Simulation summary

LiZnGaGeP2S2 in P-421m, temperature: 300 by Boltzmann equation in r²SCAN => isotropic average of the lattice thermal conductivity tensor at 300 K (Boltzmann transport, r2SCAN meta-GGA) 15.68 W/m·K, r2SCAN phonon thermal conductivity κ_ph in the direction of poorest heat conduction at 300 K 5.97 W/m·K, κ_ph anisotropy (most conductive over least conductive direction) at T = 300 K in r2SCAN 3.4, average frequency-normalised phonon broadening at 300 K at the r2SCAN level 0.8 %, wave-like tunneling fraction of the lattice thermal conductivity at 300 K from the Boltzmann transport equation with r2SCAN 1.07 %
SnSe2 in Fd-3m, temperature: 300 by Boltzmann equation in r²SCAN => isotropic average of the lattice thermal conductivity tensor at 300 K (Boltzmann transport, r2SCAN meta-GGA) 3.68 W/m·K, κ_lat along the lowest-conductivity axis (T = 300 K, BTE, r²SCAN) 3.68 W/m·K, r2SCAN Boltzmann-transport lattice thermal conductivity anisotropy (highest/lowest direction) at 300 K 1.00, mean relative spectral width of the phonon modes at 300 K from Boltzmann transport theory at the r²SCAN level 1.70 %, wave-like tunneling fraction of the lattice thermal conductivity at 300 K from the Boltzmann transport equation with r2SCAN 6.00 % [measured: SnSe2 (P-3m1): thermal conductivity 0.9 W/(m K) (single crystal, along c, 300 K, laser flash)]
beta-gallium monotelluride, temperature: 300, grain: 50 by Boltzmann equation in r²SCAN+rVV10 => isotropic average of the lattice thermal conductivity tensor at 300 K (Boltzmann transport, r2SCAN meta-GGA) 12.44 W/m·K, κ_lat along the lowest-conductivity axis (T = 300 K, BTE, r²SCAN) 1.77 W/m·K, r2SCAN Boltzmann-transport lattice thermal conductivity anisotropy (highest/lowest direction) at 300 K 10.02, mean relative spectral width of the phonon modes at 300 K from Boltzmann transport theory at the r²SCAN level 0.63 %, wave-like tunneling fraction of the lattice thermal conductivity at 300 K from the Boltzmann transport equation with r2SCAN 0.30 %, average κ_lat (r2SCAN+vdW, 300 K, grain size 50 nm) 4.2 W/m·K [measured: GaTe (C2/m): thermal conductivity 8 W/(m K) (single crystal, 300 K, laser flash)]
RbInSb4 in C2, temperature: 300 by Boltzmann equation in r²SCAN+rVV10 => isotropic average of the lattice thermal conductivity tensor at 300 K (Boltzmann transport, r2SCAN meta-GGA) 0.82 W/m·K, κ_lat along the lowest-conductivity axis (T = 300 K, BTE, r²SCAN) 0.34 W/m·K, r2SCAN Boltzmann-transport lattice thermal conductivity anisotropy (highest/lowest direction) at 300 K 3.92, mean relative spectral width of the phonon modes at 300 K from Boltzmann transport theory at the r²SCAN level 2.50 %, wave-like tunneling fraction of the lattice thermal conductivity at 300 K from the Boltzmann transport equation with r2SCAN 5.00 %
cubic magnesium monoxide (MgO) in Fm-3m, #225, temperature: 300, grain: 20 by Boltzmann equation in r²SCAN => isotropic average of the lattice thermal conductivity tensor at 300 K (Boltzmann transport, r2SCAN meta-GGA) 57.99 W/m·K, κ_lat along the lowest-conductivity axis (T = 300 K, BTE, r²SCAN) 57.99 W/m·K, r2SCAN Boltzmann-transport lattice thermal conductivity anisotropy (highest/lowest direction) at 300 K 1.00, mean relative spectral width of the phonon modes at 300 K from Boltzmann transport theory at the r²SCAN level 0.72 %, wave-like tunneling fraction of the lattice thermal conductivity at 300 K from the Boltzmann transport equation with r2SCAN 0.40 %, isotropically averaged lattice contribution to the thermal conductivity for a crystallite size of 20 nm at 300 K (DFT, r2SCAN) 20.0 W/m·K [measured: thermal conductivity 60 W/(m K) (295 K)]
tetragonal In2TlRbSe4 in I422, #97, temperature: 300 by Boltzmann equation in r²SCAN+rVV10 => isotropic average of the lattice thermal conductivity tensor at 300 K (Boltzmann transport, r2SCAN meta-GGA) 0.58 W/m·K, κ_lat along the lowest-conductivity axis (T = 300 K, BTE, r²SCAN) 0.31 W/m·K, r2SCAN Boltzmann-transport lattice thermal conductivity anisotropy (highest/lowest direction) at 300 K 3.66, mean relative spectral width of the phonon modes at 300 K from Boltzmann transport theory at the r²SCAN level 6.10 %, wave-like tunneling fraction of the lattice thermal conductivity at 300 K from the Boltzmann transport equation with r2SCAN 21.00 %
cubic Cu3Lu3Sb4 in I-43d, #220, temperature: 300 by Boltzmann equation in r²SCAN+rVV10 => isotropic average of the lattice thermal conductivity tensor at 300 K (Boltzmann transport, r2SCAN meta-GGA) 2.04 W/m·K, κ_lat along the lowest-conductivity axis (T = 300 K, BTE, r²SCAN) 2.04 W/m·K, r2SCAN Boltzmann-transport lattice thermal conductivity anisotropy (highest/lowest direction) at 300 K 1.00, mean relative spectral width of the phonon modes at 300 K from Boltzmann transport theory at the r²SCAN level 1.50 %, wave-like tunneling fraction of the lattice thermal conductivity at 300 K from the Boltzmann transport equation with r2SCAN 10.00 %
orthorhombic GaZn2HgCu3SiTe8 in P222, #16 by Boltzmann equation in r²SCAN => isotropic average of the lattice thermal conductivity tensor at 300 K (Boltzmann transport, r2SCAN meta-GGA) 2.93 W/m·K, κ_lat along the lowest-conductivity axis (T = 300 K, BTE, r²SCAN) 2.66 W/m·K, r2SCAN Boltzmann-transport lattice thermal conductivity anisotropy (highest/lowest direction) at 300 K 1.15, mean relative spectral width of the phonon modes at 300 K from Boltzmann transport theory at the r²SCAN level 1.61 %, wave-like tunneling fraction of the lattice thermal conductivity at 300 K from the Boltzmann transport equation with r2SCAN 4.02 %
monoclinic BeSiO3 in Cc, #9, temperature: 300 by Boltzmann equation in r²SCAN => isotropic average of the lattice thermal conductivity tensor at 300 K (Boltzmann transport, r2SCAN meta-GGA) 27.81 W/m·K, r2SCAN phonon thermal conductivity κ_ph in the direction of poorest heat conduction at 300 K 24.1 W/m·K, r2SCAN Boltzmann-transport lattice thermal conductivity anisotropy (highest/lowest direction) at 300 K 1.41, mean relative spectral width of the phonon modes at 300 K from Boltzmann transport theory at the r²SCAN level 0.87 %, wave-like tunneling fraction of the lattice thermal conductivity at 300 K from the Boltzmann transport equation with r2SCAN 0.86 %
alpha-dibismuth tritelluride, temperature: 300 by Boltzmann equation in r²SCAN+rVV10 => isotropic average of the lattice thermal conductivity tensor at 300 K (Boltzmann transport, r2SCAN meta-GGA) 1.72 W/m·K, κ_lat along the lowest-conductivity axis (T = 300 K, BTE, r²SCAN) 0.74 W/m·K, r2SCAN Boltzmann-transport lattice thermal conductivity anisotropy (highest/lowest direction) at 300 K 2.97, mean relative spectral width of the phonon modes at 300 K from Boltzmann transport theory at the r²SCAN level 2.12 %, wave-like tunneling fraction of the lattice thermal conductivity at 300 K from the Boltzmann transport equation with r2SCAN 5.18 % [measured: thermal conductivity 1.5 W/(m K) (298 K, approximate)]
hexagonal antiperovskite BiBa3N, temperature: 300 by Boltzmann equation in r²SCAN => isotropic average of the lattice thermal conductivity tensor at 300 K (Boltzmann transport, r2SCAN meta-GGA) 1.24 W/m·K, κ_lat along the lowest-conductivity axis (T = 300 K, BTE, r²SCAN) 0.71 W/m·K, r2SCAN Boltzmann-transport lattice thermal conductivity anisotropy (highest/lowest direction) at 300 K 3.25, mean relative spectral width of the phonon modes at 300 K from Boltzmann transport theory at the r²SCAN level 5.21 %, wave-like tunneling fraction of the lattice thermal conductivity at 300 K from the Boltzmann transport equation with r2SCAN 9.88 %
SrCaO2 in R-3m, temperature: 300, grain: 20 by Boltzmann equation in r²SCAN => isotropic average of the lattice thermal conductivity tensor at 300 K (Boltzmann transport, r2SCAN meta-GGA) 8.51 W/m·K, κ_lat along the lowest-conductivity axis (T = 300 K, BTE, r²SCAN) 8.34 W/m·K, r2SCAN Boltzmann-transport lattice thermal conductivity anisotropy (highest/lowest direction) at 300 K 1.03, mean relative spectral width of the phonon modes at 300 K from Boltzmann transport theory at the r²SCAN level 2.37 %, wave-like tunneling fraction of the lattice thermal conductivity at 300 K from the Boltzmann transport equation with r2SCAN 2.20 %, isotropically averaged lattice contribution to the thermal conductivity for a crystallite size of 20 nm at 300 K (DFT, r2SCAN) 3.9 W/m·K
orthorhombic SnZnNaSb in P212121, #19, temperature: 300 by Boltzmann equation in r²SCAN => isotropic average of the lattice thermal conductivity tensor at 300 K (Boltzmann transport, r2SCAN meta-GGA) 1.16 W/m·K, κ_lat along the lowest-conductivity axis (T = 300 K, BTE, r²SCAN) 0.97 W/m·K, r2SCAN Boltzmann-transport lattice thermal conductivity anisotropy (highest/lowest direction) at 300 K 1.42, mean relative spectral width of the phonon modes at 300 K from Boltzmann transport theory at the r²SCAN level 3.00 %, wave-like tunneling fraction of the lattice thermal conductivity at 300 K from the Boltzmann transport equation with r2SCAN 11.42 %
rhombohedral VAl3O7 in R3m, #160, temperature: 300 by Boltzmann equation in r²SCAN => isotropic average of the lattice thermal conductivity tensor at 300 K (Boltzmann transport, r2SCAN meta-GGA) 8.51 W/m·K, r2SCAN phonon thermal conductivity κ_ph in the direction of poorest heat conduction at 300 K 7.30 W/m·K, r2SCAN Boltzmann-transport lattice thermal conductivity anisotropy (highest/lowest direction) at 300 K 1.25, mean relative spectral width of the phonon modes at 300 K from Boltzmann transport theory at the r²SCAN level 2.17 %, wave-like tunneling fraction of the lattice thermal conductivity at 300 K from the Boltzmann transport equation with r2SCAN 6.44 %
BeAl2SiO6 in P-1, temperature: 300 by Boltzmann equation in r²SCAN => isotropic average of the lattice thermal conductivity tensor at 300 K (Boltzmann transport, r2SCAN meta-GGA) 30.42 W/m·K, r2SCAN phonon thermal conductivity κ_ph in the direction of poorest heat conduction at 300 K 24.7 W/m·K, r2SCAN Boltzmann-transport lattice thermal conductivity anisotropy (highest/lowest direction) at 300 K 1.38, mean relative spectral width of the phonon modes at 300 K from Boltzmann transport theory at the r²SCAN level 0.64 %, wave-like tunneling fraction of the lattice thermal conductivity at 300 K from the Boltzmann transport equation with r2SCAN 1.96 %
tetragonal ZnCdMgAs2 in I41/acd, #142, temperature: 300 by Boltzmann equation in r²SCAN => isotropic average of the lattice thermal conductivity tensor at 300 K (Boltzmann transport, r2SCAN meta-GGA) 0.59 W/m·K, κ_lat along the lowest-conductivity axis (T = 300 K, BTE, r²SCAN) 0.49 W/m·K, r2SCAN Boltzmann-transport lattice thermal conductivity anisotropy (highest/lowest direction) at 300 K 1.30, average frequency-normalised phonon broadening at 300 K at the r2SCAN level 5.3 %, relative coherence contribution to the lattice thermal conductivity at 300 K (r2SCAN) 53 %
tetragonal Hf2BO8P in I-4m2, #119, temperature: 300, grain: 20 by Boltzmann equation in r²SCAN => isotropic average of the lattice thermal conductivity tensor at 300 K (Boltzmann transport, r2SCAN meta-GGA) 18.36 W/m·K, κ_lat along the lowest-conductivity axis (T = 300 K, BTE, r²SCAN) 17.07 W/m·K, r2SCAN Boltzmann-transport lattice thermal conductivity anisotropy (highest/lowest direction) at 300 K 1.23, mean relative spectral width of the phonon modes at 300 K from Boltzmann transport theory at the r²SCAN level 1.00 %, wave-like tunneling fraction of the lattice thermal conductivity at 300 K from the Boltzmann transport equation with r2SCAN 2.00 %, isotropically averaged lattice contribution to the thermal conductivity for a crystallite size of 20 nm at 300 K (DFT, r2SCAN) 4.8 W/m·K
rhombohedral AlSi2P in R3m, #160, temperature: 300, grain: 20 by Boltzmann equation in r²SCAN+rVV10 => isotropic average of the lattice thermal conductivity tensor at 300 K (Boltzmann transport, r2SCAN meta-GGA) 95.19 W/m·K, κ_lat along the lowest-conductivity axis (T = 300 K, BTE, r²SCAN) 88.66 W/m·K, r2SCAN Boltzmann-transport lattice thermal conductivity anisotropy (highest/lowest direction) at 300 K 1.11, mean relative spectral width of the phonon modes at 300 K from Boltzmann transport theory at the r²SCAN level 0.32 %, wave-like tunneling fraction of the lattice thermal conductivity at 300 K from the Boltzmann transport equation with r2SCAN 0.14 %, average κ_lat (r2SCAN+vdW, 300 K, grain size 20 nm) 13.41 W/m·K
chalcopyrite SnBeP2, temperature: 300, grain: 20 by Boltzmann equation in r²SCAN => isotropic average of the lattice thermal conductivity tensor at 300 K (Boltzmann transport, r2SCAN meta-GGA) 35.67 W/m·K, κ_lat along the lowest-conductivity axis (T = 300 K, BTE, r²SCAN) 33.10 W/m·K, r2SCAN Boltzmann-transport lattice thermal conductivity anisotropy (highest/lowest direction) at 300 K 1.12, mean relative spectral width of the phonon modes at 300 K from Boltzmann transport theory at the r²SCAN level 0.28 %, wave-like tunneling fraction of the lattice thermal conductivity at 300 K from the Boltzmann transport equation with r2SCAN 0.38 %, isotropically averaged lattice contribution to the thermal conductivity for a crystallite size of 20 nm at 300 K (DFT, r2SCAN) 3.97 W/m·K
tetragonal BeZnSi2N4 in I-4, #82, temperature: 300, grain: 20 by Boltzmann equation in r²SCAN => isotropic average of the lattice thermal conductivity tensor at 300 K (Boltzmann transport, r2SCAN meta-GGA) 52.79 W/m·K, κ_lat along the lowest-conductivity axis (T = 300 K, BTE, r²SCAN) 48.41 W/m·K, r2SCAN Boltzmann-transport lattice thermal conductivity anisotropy (highest/lowest direction) at 300 K 1.27, mean relative spectral width of the phonon modes at 300 K from Boltzmann transport theory at the r²SCAN level 0.36 %, wave-like tunneling fraction of the lattice thermal conductivity at 300 K from the Boltzmann transport equation with r2SCAN 0.22 %, isotropically averaged lattice contribution to the thermal conductivity for a crystallite size of 20 nm at 300 K (DFT, r2SCAN) 9.5 W/m·K
hexagonal MoZnN2 in P63mc, #186, temperature: 300, grain: 20 by Boltzmann equation in r²SCAN => isotropic average of the lattice thermal conductivity tensor at 300 K (Boltzmann transport, r2SCAN meta-GGA) 18.70 W/m·K, κ_lat along the lowest-conductivity axis (T = 300 K, BTE, r²SCAN) 12.09 W/m·K, r2SCAN Boltzmann-transport lattice thermal conductivity anisotropy (highest/lowest direction) at 300 K 1.82, mean relative spectral width of the phonon modes at 300 K from Boltzmann transport theory at the r²SCAN level 1.30 %, wave-like tunneling fraction of the lattice thermal conductivity at 300 K from the Boltzmann transport equation with r2SCAN 1.00 %, isotropically averaged lattice contribution to the thermal conductivity for a crystallite size of 20 nm at 300 K (DFT, r2SCAN) 7.3 W/m·K
trigonal SnCu2BaTe4 in P3121, #152, temperature: 300 by Boltzmann equation in r²SCAN+rVV10 => isotropic average of the lattice thermal conductivity tensor at 300 K (Boltzmann transport, r2SCAN meta-GGA) 0.72 W/m·K, κ_lat along the lowest-conductivity axis (T = 300 K, BTE, r²SCAN) 0.70 W/m·K, r2SCAN Boltzmann-transport lattice thermal conductivity anisotropy (highest/lowest direction) at 300 K 1.09, mean relative spectral width of the phonon modes at 300 K from Boltzmann transport theory at the r²SCAN level 3.62 %, wave-like tunneling fraction of the lattice thermal conductivity at 300 K from the Boltzmann transport equation with r2SCAN 22.85 %
trigonal Rh3BiS6 in P-31c, #163, temperature: 300 by Boltzmann equation in r²SCAN+rVV10 => isotropic average of the lattice thermal conductivity tensor at 300 K (Boltzmann transport, r2SCAN meta-GGA) 6.68 W/m·K, κ_lat along the lowest-conductivity axis (T = 300 K, BTE, r²SCAN) 2.75 W/m·K, r2SCAN Boltzmann-transport lattice thermal conductivity anisotropy (highest/lowest direction) at 300 K 3.15, mean relative spectral width of the phonon modes at 300 K from Boltzmann transport theory at the r²SCAN level 0.91 %
monoclinic SnPd3O8 in C2/m, #12, temperature: 300 by Boltzmann equation in r²SCAN => isotropic average of the lattice thermal conductivity tensor at 300 K (Boltzmann transport, r2SCAN meta-GGA) 35.14 W/m·K, r2SCAN phonon thermal conductivity κ_ph in the direction of poorest heat conduction at 300 K 4.14 W/m·K, κ_ph anisotropy (most conductive over least conductive direction) at T = 300 K in r2SCAN 18.7, average frequency-normalised phonon broadening at 300 K at the r2SCAN level 0.5 %, wave-like tunneling fraction of the lattice thermal conductivity at 300 K from the Boltzmann transport equation with r2SCAN 0.80 %
monoclinic Ag2LiSbO4 in P2/m, #10, temperature: 300, grain: 50 by Boltzmann equation in r²SCAN => isotropic average of the lattice thermal conductivity tensor at 300 K (Boltzmann transport, r2SCAN meta-GGA) 7.24 W/m·K, κ_lat along the lowest-conductivity axis (T = 300 K, BTE, r²SCAN) 3.09 W/m·K, r2SCAN Boltzmann-transport lattice thermal conductivity anisotropy (highest/lowest direction) at 300 K 3.91, mean relative spectral width of the phonon modes at 300 K from Boltzmann transport theory at the r²SCAN level 3.54 %, wave-like tunneling fraction of the lattice thermal conductivity at 300 K from the Boltzmann transport equation with r2SCAN 3.29 %, isotropically averaged lattice contribution to the thermal conductivity for a crystallite size of 50 nm at 300 K (DFT, r2SCAN) 4.1 W/m·K
pre-perovskite lead(II) titanate in I4/m, #87, temperature: 300 by Boltzmann equation in r²SCAN => isotropic average of the lattice thermal conductivity tensor at 300 K (Boltzmann transport, r2SCAN meta-GGA) 1.63 W/m·K, r2SCAN phonon thermal conductivity κ_ph in the direction of poorest heat conduction at 300 K 1.05 W/m·K, κ_ph anisotropy (most conductive over least conductive direction) at T = 300 K in r2SCAN 2.6, average frequency-normalised phonon broadening at 300 K at the r2SCAN level 5.3 %, wave-like tunneling fraction of the lattice thermal conductivity at 300 K from the Boltzmann transport equation with r2SCAN 30.84 % [measured: PbTiO3 (P4mm): thermal conductivity 2 W/(m K) (single crystal)]
trigonal LaGeSbO6 in P312, #149, temperature: 300, grain: 20 by Boltzmann equation in r²SCAN => isotropic average of the lattice thermal conductivity tensor at 300 K (Boltzmann transport, r2SCAN meta-GGA) 9.22 W/m·K, κ_lat along the lowest-conductivity axis (T = 300 K, BTE, r²SCAN) 7.52 W/m·K, r2SCAN Boltzmann-transport lattice thermal conductivity anisotropy (highest/lowest direction) at 300 K 1.34, mean relative spectral width of the phonon modes at 300 K from Boltzmann transport theory at the r²SCAN level 1.15 %, wave-like tunneling fraction of the lattice thermal conductivity at 300 K from the Boltzmann transport equation with r2SCAN 2.47 %, isotropically averaged lattice contribution to the thermal conductivity for a crystallite size of 20 nm at 300 K (DFT, r2SCAN) 4 W/m·K
tetragonal Be4SiAs2Se3 in I-4m2, #119, temperature: 300, grain: 20 by Boltzmann equation in r²SCAN => isotropic average of the lattice thermal conductivity tensor at 300 K (Boltzmann transport, r2SCAN meta-GGA) 75.24 W/m·K, κ_lat along the lowest-conductivity axis (T = 300 K, BTE, r²SCAN) 49.70 W/m·K, r2SCAN Boltzmann-transport lattice thermal conductivity anisotropy (highest/lowest direction) at 300 K 1.77, mean relative spectral width of the phonon modes at 300 K from Boltzmann transport theory at the r²SCAN level 0.23 %, wave-like tunneling fraction of the lattice thermal conductivity at 300 K from the Boltzmann transport equation with r2SCAN 0.20 %, isotropically averaged lattice contribution to the thermal conductivity for a crystallite size of 20 nm at 300 K (DFT, r2SCAN) 9.96 W/m·K
triclinic Bi6CeO12 in P1, #1, temperature: 300 by Boltzmann equation in r²SCAN => isotropic average of the lattice thermal conductivity tensor at 300 K (Boltzmann transport, r2SCAN meta-GGA) 1.64 W/m·K, κ_lat along the lowest-conductivity axis (T = 300 K, BTE, r²SCAN) 1.45 W/m·K, r2SCAN Boltzmann-transport lattice thermal conductivity anisotropy (highest/lowest direction) at 300 K 1.31, mean relative spectral width of the phonon modes at 300 K from Boltzmann transport theory at the r²SCAN level 4.47 %, wave-like tunneling fraction of the lattice thermal conductivity at 300 K from the Boltzmann transport equation with r2SCAN 29.39 %
trigonal BiNiCoZr2BaSb2 in P3m1, #156, temperature: 300 by Boltzmann equation in r²SCAN => isotropic average of the lattice thermal conductivity tensor at 300 K (Boltzmann transport, r2SCAN meta-GGA) 4.69 W/m·K, r2SCAN phonon thermal conductivity κ_ph in the direction of poorest heat conduction at 300 K 3.50 W/m·K, κ_ph anisotropy (most conductive over least conductive direction) at T = 300 K in r2SCAN 1.5, average frequency-normalised phonon broadening at 300 K at the r2SCAN level 0.7 %, wave-like tunneling fraction of the lattice thermal conductivity at 300 K from the Boltzmann transport equation with r2SCAN 2.00 %
trigonal SnKSb in P3m1, #156, temperature: 300 by Boltzmann equation in r²SCAN => isotropic average of the lattice thermal conductivity tensor at 300 K (Boltzmann transport, r2SCAN meta-GGA) 2.08 W/m·K, κ_lat along the lowest-conductivity axis (T = 300 K, BTE, r²SCAN) 1.53 W/m·K, r2SCAN Boltzmann-transport lattice thermal conductivity anisotropy (highest/lowest direction) at 300 K 1.53, mean relative spectral width of the phonon modes at 300 K from Boltzmann transport theory at the r²SCAN level 2.75 %, wave-like tunneling fraction of the lattice thermal conductivity at 300 K from the Boltzmann transport equation with r2SCAN 2.57 %
monoclinic Ga3ScO5 in C2/m, #12, temperature: 300 by Boltzmann equation in r²SCAN => isotropic average of the lattice thermal conductivity tensor at 300 K (Boltzmann transport, r2SCAN meta-GGA) 16.41 W/m·K, r2SCAN phonon thermal conductivity κ_ph in the direction of poorest heat conduction at 300 K 7.48 W/m·K, κ_ph anisotropy (most conductive over least conductive direction) at T = 300 K in r2SCAN 4.1, average frequency-normalised phonon broadening at 300 K at the r2SCAN level 1.0 %, wave-like tunneling fraction of the lattice thermal conductivity at 300 K from the Boltzmann transport equation with r2SCAN 1.72 %